According to PBE, CoAl2 [P-3m1] (at 2 GPa) has a magnetic moment of 0.14 μB/atom.
According to PBEsol, hexagonal Fe$_{4}$Zr$_{3}$Sb$_{2}$ [P-62m] (at 4.5 GPa) has a lattice constant a of 6.499 Å, a lattice constant c of 3.907 Å, a density of 8.606 g/cm³, a mean distance to the nearest neighbour of 2.464 Å, a shortest distance from Zr to its first shell of neighbours of 2.431 Å and a longest distance from Zr to its first shell of neighbours of 2.431 Å.
At the r2SCAN level, hexagonal CuAl [P-6m2] shows a volume of 13.3 Å³/atom. Experiment gives CuAl (C2/m) a volume of 14.03 Å³/atom (diffraction).
According to GLLB-SC, orthorhombic AlY$_{2}$N$_{3}$ [Immm] has a calculated band gap of 2.23 eV.
At the r2SCAN level, cubic perovskite ZnRbF$_{3}$ (remark: doubtful) shows a hole mass (harmonic mean over directions) of 1.248 m_e.
At the PBEsol level, trigonal AlInCu$_{2}$O$_{4}$ [P-3m1] shows a calculated smallest direct gap of 1.372 eV.
According to r2SCAN, hexagonal CuBi [P6$_{3}$/mmc] has a density of states within about 0.2 eV of the Fermi level of 0.404 states/eV per atom and a mean Fermi velocity of 8.866 10⁵ m/s.
According to GFN1-xTB (tight binding), trigonal WNbS$_{3}$Se [P3m1] (+1% biaxial strain in the (0001) plane) has a volume of 17.4 Å³/atom.
At the LDA level, trigonal AlGa$_{5}$N$_{6}$ [P31m] (+4.5% biaxial strain in the (0001) plane) shows an energy relative to the unstrained cell of 58.67 meV/atom and a mean in-plane stress, positive in tension of 17.35 GPa.
At the PBE level, NdSe [Fm-3m] (on the lattice of NdTe) shows a bulk modulus of 29 GPa.
According to PBEsol, tetragonal ZnTl$_{3}$Cl$_{5}$ [I4/mcm] has a formation energy of -1.06 eV/atom.
According to PBE+D3, cubic BiLiCs$_{2}$Br$_{6}$ [Fm-3m] (-1% uniaxial strain along [111]) (remark: doubtful) has an electron effective mass of 0.49 m_e.
According to rSCAN, InGaNSb [Pmm2] (remark: doubtful) has a density of states within about 0.2 eV of the Fermi level of 0.281 states/eV per atom.
According to r2SCAN, monoclinic CSi$_{2}$ [C2/m] (-2.4% biaxial strain in the (100) plane) has a density of states at the Fermi level of 0.194 states/eV per atom.
At the PBE level, In2GaAlO6 [P-6m2] shows a bulk modulus of 175 GPa.
At the PBEsol level, a sheet of SnAsSe3 shows a calculated smallest direct gap of 0.687 eV.
According to CHGNet 0.3.0 (machine-learned potential), cubic Se [Pm-3m] has a volume of 21.8 Å³/atom. When Se (P21/c) is measured, the volume is 29.81 Å³/atom (299 K, diffraction).
According to LDA, Mg2ZnO3 [P-3m1] has a calculated smallest direct gap of 3.457 eV.
At the PBEsol level, cubic CuO [Fm-3m] shows a density of states within about 0.2 eV of the Fermi level of 0.715 states/eV per atom and a mean Fermi velocity of 4.722 10⁵ m/s.
According to r2SCAN, tetragonal BiCuOTe [P4/nmm] (+2% biaxial strain in the (100) plane) (remark: doubtful) has a density of states within about 0.2 eV of the Fermi level of 0.069 states/eV per atom.
According to GW (G0W0 from PBE), tetragonal SrBaOSe [P4/mmm] has a calculated band gap of 2.69 eV.
At the LAK level, rhombohedral Ca$_{3}$AsPO$_{8}$ [R3m] (remark: doubtful: it includes the strain energy of another functional's geometry) shows a formation energy of -2.84 eV/atom.
At the LDA level, trigonal Al$_{3}$PBiSb [P3m1] (remark: doubtful: it includes the strain energy of another functional's geometry) shows a formation energy of -0.12 eV/atom.
According to WC, A15 GaV$_{3}$ (no spin) (remark: doubtful: it includes the strain energy of another functional's geometry) has an energy relative to the ferromagnetic start of 1.34 meV per V atom.